Calculated properties

r²SCAN+U predicts that La2NiWO6 (space group P-1, #2) has a mean atomic volume of 12.7 Å³/atom. PBE predicts that SmThAs2S2 (space group Pmma, #51) (remark: 4f moments left out) has a net magnetization of 0.00 Bohr magnetons per atom. HSE06 gives AuInTe2 (space group I-42d, #122) a calculated band gap of 0.00 eV. r²SCAN+U+rVV10 predicts that CsCrBr3 (space group C2/c, #15) has a ΔEf of -1.46 eV atom⁻¹. r2SCAN gives K3Gd2Cu2Mo4O20 (space group P1) (remark: the magnetic order is undecided) a net magnetization of 0.48 Bohr magnetons per atom. HSE06 gives Lu10O11(SeO3)4 (space group P1, #1) a ΔEf of -2.75 eV atom⁻¹. r2SCAN gives NaCu2CmF8 (space group I422, #97) a mean atomic volume of 12.9 Å³/atom. rev-vdW-DF2 predicts that SiI2 (space group P-1, #2) has a mean atomic volume of 37.4 Å³/atom. PBE gives SrIr2B2 (space group I4/mmm, #139) a ΔEf of -0.54 eV atom⁻¹. r²SCAN+rVV10 gives K2PdS6 (space group P42/m, #84) a mean atomic volume of 23.7 Å³/atom. r2SCAN gives RbZn2(BO3)Br2 (space group R32, #155) a mean atomic volume of 23.5 Å³/atom. the learned potential PET-OMATPES, at its own relaxed structure and not DFT's predicts that Sc6Ni8Pt8Si7 (space group Fm-3m, #225) has a volume V after geometry optimisation with a machine-learned force field of 14.40 Å³/atom, a formation energy from a machine learning potential at its own optimized geometries of -0.913 eV atom⁻¹ and a ML-potential decomposition energy (negative if stable, all structures relaxed with the same potential) of 66 meV atom⁻¹. r2SCAN gives Li3Sc6Ag5Si4 (space group P-62m, #189) a net magnetization of 0.00 Bohr magnetons per atom. When Li2TeO3 (C2/m) is measured, the volume is 27.53 Å³/atom (diffraction). r²SCANh predicts that Li2TeO3 (space group Cc, #9) has a mean atomic volume of 12.5 Å³/atom. r2SCAN gives RaBaPo2 (space group R-3m) a mean linear thermal expansion coefficient at 300 K within the full quasi-harmonic approximation (r2SCAN) of 16.7 ppm/K and a percentage of the positive CTE contribution offset by negative-Grüneisen modes at 300 K (r2SCAN) of 0.0 %. r2SCAN gives BaMnSbAs (space group Imm2) a mean atomic volume of 28.2 Å³/atom. In the lab, Ag3PS4 (Pmn21) shows a band gap of 2.43 eV (powder, diffuse reflectance). r²SCANh gives Ag3PS4 (space group I-43m, #217) a calculated band gap of 2.09 eV. PBE predicts that CoB (space group I41/amd) has a K0 of 298 GPa. r2SCAN predicts that Ta4Nb2N3 (space group C2/m, #12) has a net magnetization of 0.00 Bohr magnetons per atom. r2SCAN predicts that Ag2MgO4 (space group P-1) has a ΔEf of -0.78 eV atom⁻¹. r2SCAN gives CsAgHfF6 (space group P3m1, #156) a net magnetization of 0.00 Bohr magnetons per atom. r²SCAN+U gives double perovskite LiLa2MoO6 a density ρ of 6.27 g/cm^3 and an energy relative to competing phases of -1 meV atom⁻¹. r²SCANh predicts that K3Na(NO3)4 (space group R-3, #148) has a ΔEf of -1.01 eV atom⁻¹. r²SCAN+rVV10 gives NiFeO2F (space group Pnma, #62) a maximum atomic magnetic moment μ_max of 3.81 μB, a magnetic polarization J of 0.67 T and an energy advantage of parallel spin alignment over the best alternative arrangement of -122 meV per magnetic atom.